According to DFT (r2SCAN), CsLaCdTe3 [No. 63] has a density of 5.18 g cm⁻³, a signed distance to the hull of all other phases (positive above) of -21 meV/atom and a cohesive energy of 3.47 eV/atom. When it is measured, the density is 5.404 g/cm³ (orthorhombic, calculated from X-ray cell). At the r2SCAN+rVV10 level, NaCu2NbS4 [No. 111] shows a density of 3.04 g cm⁻³, a signed distance to the hull of all other phases (positive above) of 37 meV/atom and a cohesive energy of 4.42 eV/atom. According to DFT (PBEsol), YTe [No. 194] has a phonon-limited electrical resistivity at 300 K in the lowest-resistivity direction of 38.79 μΩ·cm, a ρ_max/ρ_min over crystal directions of 1.29, an electron-phonon resistivity at 77 K in the Ziman approximation of 9.01 μΩ·cm, a relative temperature coefficient of the electron-phonon resistivity, d(ln ρ)/dT, at 300 K of 0.35 % per K, a Drude scattering time τ at 300 K of 8.8 fs and an unscreened plasma energy ħω_p calculated with the PBEsol functional of 3.49 eV. At the DFT (r2SCAN) level, ZrPdSb [No. 129] shows a volume per atom of 20 Å^3/atom. Experimentally, ZrPdSb (Pnma) has a volume of 19.17 Å³/atom (diffraction).